Calculated properties

Calculations on trigonal InAl2NAs2 (space group P3m1) with PET-OMAD-S (machine-learned potential) yield a volume of 19.8 Å³/atom.
With r2SCAN, we obtain for cubic intermetallic Mn3Fe (space group Pm-3m) an energy of formation of 0.57 eV/atom.
With CHGNet 0.3.0 (machine-learned potential), we obtain for tetragonal barium nickel phosphide (BaNi2P2) (space group I4/mmm) (+3.6% biaxial strain in the (001) plane, other dimensions held) a lowest optical phonon at the zone centre (negative if imaginary) of 23.08 cm⁻¹.
Calculations on TiSe2 (space group Fd-3m) with HSE06 yield a theoretical band gap of 0.00 eV. In the lab, TiSe2 (1T, normal state (1x1x1), P-3m1) shows a band gap of 0.07 eV (300 K, earlier equilibrium experiments).
With r2SCAN+rVV10, we obtain for trigonal ZrHfS3Te (space group P3m1) a lattice constant a of 3.724 Å, a lattice constant c of 12.44 Å, a density of 5.482 g/cm³, a mean distance to the nearest neighbour of 2.609 Å, a shortest distance from Zr to its first shell of neighbours of 2.534 Å and a longest distance from Zr to its first shell of neighbours of 2.534 Å.
With G0W0+BSE, we obtain for monoclinic barium niobium oxide (Ba2Nb2O7) (space group C2/m) (-3% uniaxial strain along [010]) a binding energy of the lowest direct exciton of 1.674 eV, an energy of the lowest bright exciton of 4.304 eV and a refractive index at 589 nm with excitons of 1.907.
With MACE-MPA-0+D3(BJ) (machine-learned potential), we obtain for rhombohedral Te2P2Se (space group R-3m) an energy of formation of 0.11 eV/atom.
Calculations on Ni2P (space group Fm-3m) with r2SCAN yield a density of states within about 0.2 eV of the Fermi level of 0.788 states/eV per atom, a mean Fermi velocity of 4.638 10⁵ m/s, a Drude plasma energy (mean over directions) of 6.811 eV and a resistivity times mean free path, ρλ (mean over directions) of 5.786 10⁻¹⁶ Ω m².
Calculations on hexagonal aluminum diboride (space group P6/mmm) (-0.5% uniaxial strain along [0001]) with LDA yield a lowest optical phonon at the zone centre (negative if imaginary) of 309.2 cm⁻¹.
Calculations on monoclinic sodium lithium copper sulfide (NaLi3Cu4S4) (space group C2/m) with r2SCAN yield a volume of 15.5 Å³/atom.
With LDA, we obtain for rhombohedral Cu2TeI6 (space group R-3) a hole mass (harmonic mean over directions) of 0.477 m_e, a shear modulus (Hill average) of 8.66 GPa, a Young's modulus (Hill average) of 22.58 GPa, an elastic constant C11 of 44.06 GPa and an elastic constant C12 of 18.62 GPa.
With MACE-MPA-0 (machine-learned potential), we obtain for rhombohedral SrScInSnO6 (space group R3) an elastic constant C44 of 49.19 GPa, a Poisson's ratio (Hill average) of 0.309, a longitudinal speed of sound in a polycrystal of 6.084 km/s, a transverse speed of sound in a polycrystal of 3.195 km/s and an elastic Debye temperature of 444.4 K.
Calculations on rhombohedral ordered Sn0.25Ge0.75 (space group R3m) with PET-MAD-S 1.6 (machine-learned potential) yield an energy of formation of 0.04 eV/atom.
Calculations on Mg3CdHg2S6 (space group C2/m) with HSE06 (remark: without LO-TO splitting) yield a top optical phonon of 406 cm-1.
Calculations on HfZrCSb (space group P-6m2) with r2SCAN-L yield a volume of 17.7 Å³/atom.
Calculations on monoclinic Zn3AsBrCl2 (space group Pm) with PBEsol (remark: doubtful) yield a mean electronic relative permittivity of 4.926 and a long-wavelength refractive index (mean over directions) of 2.219.
Calculations on monoclinic strontium calcium tin oxide (SrCaSn3O8) (space group Cm) with MACE-MPA-0 (machine-learned potential) yield an energy of formation of -2.29 eV/atom.
Calculations on hexagonal sodium thallium sulfide (NaTlS2) (space group P-6m2) with PBEsol yield a volume of 26.0 Å³/atom.
Calculations on cubic intermetallic Co2CuAl (space group Fm-3m) with r2SCAN+SOC yield a net moment of 0.52 μB/atom.
With r2SCAN, we obtain for tetragonal AgAl2AsSe2 (space group I-4m2) a lowest optical phonon at the zone centre (negative if imaginary) of 41.19 cm⁻¹.
Calculations on rhombohedral scandium indium aluminum nitride (ScInAl2N4) (space group R-3m) with r2SCAN+rVV10 yield a mean electron mass of 0.53 m_e.
With r2SCAN, we obtain for trigonal Cd3SSe2 (space group P31m) a volume of 27.7 Å³/atom.
Calculations on tetragonal zirconium platinum gallium phosphide (Zr2Pt2GaP) (space group I-42d) with PBEsol yield a volume of 18.8 Å³/atom.
Calculations on tetragonal Sn8CSi (space group I-4) with HSE06 yield an elastic constant C44 of 45.87 GPa, a Poisson's ratio (Hill average) of 0.238, a longitudinal speed of sound in a polycrystal of 4.268 km/s, a transverse speed of sound in a polycrystal of 2.501 km/s and an elastic Debye temperature of 270.0 K.
With MACE-MPA-0 (machine-learned potential), we obtain for CaYPd4In2 (space group P-6m2) a lowest optical phonon at the zone centre (negative if imaginary) of 47.46 cm⁻¹.
Calculations on orthorhombic barium magnesium selenide (BaMgSe2) (space group Cmcm) (on the lattice of BaMgS2) with evGW0@r2SCAN yield a theoretical band gap of 2.95 eV.
Calculations on monoclinic gallium vanadate (space group C2/m) with r2SCAN+rVV10 yield a hole mass (harmonic mean over directions) of 2.070 m_e.
Calculations on thortveitite-type scandium pyrogermanate (-1.5% biaxial strain in the (100) plane) with PBEsol (remark: without LO-TO splitting) yield a top optical phonon of 999 cm-1.
Calculations on orthorhombic cesium zinc gallium selenide (CsZn2GaSe4) (space group I222) with r2SCAN (remark: without LO-TO splitting) yield a top optical phonon of 342 cm-1.
With PBEsol+DMFT, we obtain for hexagonal MnCoGe (-3% uniaxial strain along [11-20]) a largest lasting moment of a d shell in the paramagnet of 3.101 μB and a largest instantaneous moment of a d shell of 3.350 μB.
With PBEsol, we obtain for rhombohedral indium gallium aluminum phosphide (In2GaAlP4) (space group R3m) (remark: doubtful) a mean electronic relative permittivity of 10.34 and a long-wavelength refractive index (mean over directions) of 3.215.
With PBEsol, we obtain for ZrAlSe (space group P4/nmm) (remark: without LO-TO splitting) a top optical phonon of 387 cm-1.